First-principles data

TaRu5Si4 (P4/mmm), (110) in-plane biaxial strain of +0.75%
functional: GAM
volume: 13 Å³ per atom

orthorhombic potassium cyanide (Pmmn)
functional: r2SCAN+D3(BJ)
volume: 22 Å³ per atom

Na2GeMoN4 (I-4), uniaxial [001] strain of +0.8%
functional: PET-OMat-S+D3(BJ) (machine-learned potential)
volume: 14 Å³ per atom

SnHgS2 (R-3m)
functional: DFT-LDA
remark: doubtful: it relaxed to a cell whose proportions differ from the given one's by over 8%
volume: 23 Å³ per atom

Ta2P3 (P-6m2)
functional: MACE-MPA-0 (machine-learned potential)
volume: 17 Å³ per atom

Pb3SnSe2S2 (C2/m)
functional: DFT-LDA
volume: 26 Å³ per atom

zinc gallium selenide (ZnGa2Se4) (P-42m)
functional: DFT (r2SCAN)
volume: 24 Å³ per atom

CdSn4Se5 (I4/m)
functional: SevenNet-l3i5 (machine-learned potential)
volume: 27 Å³ per atom

MgZn2S3 (I-4m2), under an applied pressure of 2 GPa
functional: PBEsol+D3
volume: 19 Å³ per atom

In3BN2P2 (P-4m2)
functional: DFT (PBEsol)
volume: 16 Å³ per atom

GaAl2P2Sb (Imm2)
functional: DFT-LDA
volume: 22 Å³ per atom

yttrium niobate (YNbO4) (P2/c), uniaxial [100] strain of -2.4%
functional: DFT (PBEsol)
volume: 12 Å³ per atom
observed: unstrained YNbO4 (C2/c): volume = 12.36 Å³/atom (diffraction)